Simulation summary

With PBE, we obtain for Zr3GeO8 (No. 47) (+1% strain applied along the [010] axis) a m_h* (harmonic average over directions) of 2.178 mₑ, a strain energy per atom of 1.089 meV per atom and a tension-positive uniaxial stress of 3.131 GPa.
Calculations on ordered WS1.25Te0.75 (No. 6) (P = 4 GPa) with PBE+D3(BJ) yield a lattice parameter a of 5.585 Å, a lattice parameter b of 3.234 Å, a unit-cell parameter c of 12.43 Å, a D_calc of 9.451 g cm⁻³, a mean nearest-neighbour distance of 2.476 Å and a shortest W–neighbor distance in the first coordination shell of 2.383 Å.
With PBE+D4, we obtain for KLi6BiO6 (R-3m) (+1% uniaxial strain along [1-100]) a calculated band-gap energy of 1.45 eV.
With PBEsol, we obtain for Al3SbAs2 (P3m1) (remark: doubtful) an electron effective mass of 0.10 mₑ.
Calculations on Ga2Ca3O5Cl2 (No. 139) (-1% strain applied along the [110] axis) with PBE+D3(BJ) yield an average transverse strain of 0.315 %.
With PBE, we obtain for ordered PbS0.5Se0.25Te0.25 (No. 160) ((0001) plane strained biaxially by -2%) a volume per atom of 29.2 Å3/atom.
With PET-OMAD-S (machine-learned potential), we obtain for CuZr2Se4 (No. 227) (remark: without LO-TO splitting) a maximum zone-center phonon frequency (no LO-TO splitting) of 256 cm-1.
Calculations on V2Se8I (I422) with PET-OMat-S (machine-learned potential) yield an enthalpy of formation of -0.44 eV/atom.
Calculations on BCT-zinc monoxide with MACE-MPA-0+D3(BJ) (machine-learned potential) yield a bulk modulus B of 118 GPa. In experiments on ZnO (wurtzite, P63mc), the bulk modulus is 143 GPa.
Calculations on Al4B3P7 (No. 8) with HSE06 yield a calculated band-gap energy of 1.56 eV.
Calculations on a nanosheet of ordered Cd0.5Zn0.5Cl2 with rSCAN yield a VBM depth below vacuum of 8.26 eV.
Calculations on ordered Ge0.5Si0.5C (No. 115) ((001) plane strained biaxially by -2.25%) with PBE+D3 yield a m_h* (harmonic average over directions) of 0.427 mₑ.
Calculations on CsCl-type cobalt monosilicide (No. 221) with SevenNet-0 (machine-learned potential) (remark: without LO-TO splitting) yield a maximum zone-center phonon frequency (no LO-TO splitting) of 264 cm-1. In experiments on CoSi (P213), the highest zone-centre phonon is 420 cm⁻¹ (single crystal, infrared reflectivity).
With PBE0@PBE, we obtain for In2GeHfO7 (No. 8) a calculated band-gap energy of 4.73 eV.
With PET-OMAD-S (machine-learned potential), we obtain for β-trisilicon tetranitride a volume per atom of 10.5 Å3/atom. As measured, it has a volume of 10.39 Å³/atom (200 K, diffraction).
With LDA, we obtain for SiGe5 (No. 119) (P = 3 GPa) (remark: without LO-TO splitting) a maximum zone-center phonon frequency (no LO-TO splitting) of 417 cm-1.
With LDA (VWN), we obtain for a nanosheet of yttrium trichloride an electron effective mass of 2.39 mₑ.
With PBE+D3(BJ), we obtain for 4H-stannic selenide (remark: doubtful) a calculated band-gap energy of 0.17 eV. When SnSe2 (P-3m1) is measured, the band gap is 1.2 eV (300 K, optical absorption).
Calculations on ordered W0.5Mo0.5Si2 (No. 3) with PET-OMat-S (machine-learned potential) yield a lowest zone-centre optic mode frequency (negative when imaginary) of 117.7 cm-1.
With optB88-vdW, we obtain for MoSeTe (No. 187) (P-6m2 ordering, 7% unlike pairs) an electron effective mass of 0.67 mₑ.
Calculations on a nanosheet of carbon (biaxial strain ε_∥ = +1.2%) with r2SCAN (remark: doubtful) yield a vacuum work function of 4.38 eV.
Calculations on Sn2Cu3Ag3 (No. 25) with revTPSS (remark: doubtful: it includes the strain energy of another functional's geometry) yield an enthalpy of formation of 0.01 eV/atom.
Calculations on ordered In0.5Ga0.5P0.5Sb0.5 (No. 156) ((0001) plane strained biaxially by -2.4%) with PBE+D3(BJ) yield a strain energy per atom of 14.15 meV per atom and a mean in-plane normal stress in the tension-positive convention of -3.441 GPa.
With EAM (force field), we obtain for Pd2Co5Pt (No. 156) a lowest zone-centre optic mode frequency (negative when imaginary) of 40.26 cm-1.